When In2GaAlSb4 (P3m1) is calculated with SevenNet-0 (machine-learned potential), the volume is 33.3 Å³ per atom.

When B6N5As (R32) (at 4.5 GPa) is calculated with rev-vdW-DF2, the volume is 9.3 Å³ per atom.

We ran PET-OMAD-S (machine-learned potential) on epsilon-W2C (-2.25% biaxial strain in the (0001) plane) and found that its volume is 12.2 Å³ per atom.

We ran DFT (PBEsol) on magnesium zinc oxide (Mg6ZnO7) (C2/m) (+0.5% biaxial strain in the (100) plane) and found that its volume is 9.5 Å³ per atom.

When ordered Mg0.25Zn0.75O (Pmn2_1) is calculated with DFT (PBE), the volume is 12.3 Å³ per atom.

We ran DFT (PBEsol) on LuNi2Si2 (I4/mmm) (-2% biaxial strain in the (001) plane) and found that its volume is 13.8 Å³ per atom.

When titanium molybdenum carbide (TiMoC) (P3m1) is calculated with DFT (PBEsol), the volume is 12.3 Å³ per atom.

When WO3 (R-3c) is calculated with CHGNet 0.3.0 (machine-learned potential) (remark: doubtful), the volume is 14.4 Å³ per atom. Measurements on WO3 (P21/c) find a volume of 13.24 Å³/atom (diffraction).

When rubidium gadolinium chloride (Rb3GdCl6) (Fm-3m) is calculated with PBE+U, the volume is 38.8 Å³ per atom.

When ordered Sc0.75Al0.25N (R-3m) is calculated with DFT (PBEsol), the volume is 10.4 Å³ per atom.

We ran PET-OMAD-S (machine-learned potential) on chromium boride (CrB4) (Immm) and found that its volume is 7.3 Å³ per atom. As measured, it has a volume of 7.45 Å³/atom (diffraction).

We ran SevenNet-l3i5+D3(BJ) (machine-learned potential) on chalcopyrite CdGeAs2 (I-42d) and found that its volume is 25.3 Å³ per atom.

We ran DFT (PBEsol) on Cd4SSeTe2 (Pm) (+2.4% biaxial strain in the (001) plane) and found that its volume is 30.9 Å³ per atom.

When ZrGe2SiS8 (Imm2) (at 4 GPa) is calculated with DFT-LDA, the volume is 18.5 Å³ per atom.

We ran DFT-LDA on simple cubic Sb and found that its volume is 27.9 Å³ per atom. In the lab, it shows a volume of 31.55 Å³/atom (diffraction).

When Co2TeS2O8 (C2/c) is calculated with PBE+U, the volume is 15.4 Å³ per atom.

We ran r2SCAN meta-GGA on MgCu3O4 (Amm2) and found that its volume is 12.0 Å³ per atom.

When ordered Ga0.75Al0.25P (P-4m2) is calculated with PET-OMAD-S+D3(BJ) (machine-learned potential), the volume is 19.7 Å³ per atom.

When the Li-Cu-Ga compound Li6CuGa (P-6m2) is calculated with PET-OMAD-S (machine-learned potential), the volume is 15.4 Å³ per atom.

We ran PET-OMat-S (machine-learned potential) on Ta2NbCN2 (Pm) (-1.5% biaxial strain in the (100) plane) and found that its volume is 11.6 Å³ per atom.

We ran PBE+U on gadolinium iron phosphide (Gd2Fe7P4) (Pmn2_1) and found that its volume is 13.6 Å³ per atom.

We ran DFT (PBEsol) on spinel NiIn2S4 (-2.25% uniaxial strain along [111]) and found that its volume is 19.7 Å³ per atom.

When matlockite-type BaFCl (P4/nmm) (at 1 GPa) is calculated with r2SCAN meta-GGA, the volume is 22.9 Å³ per atom. As measured, BaFCl (P4/nmm) at ambient pressure has a volume of 23.56 Å³/atom (diffraction).

When Si3Ge2Sn (P3m1) (+0.5% biaxial strain in the (0001) plane) is calculated with WC, the volume is 23.3 Å³ per atom.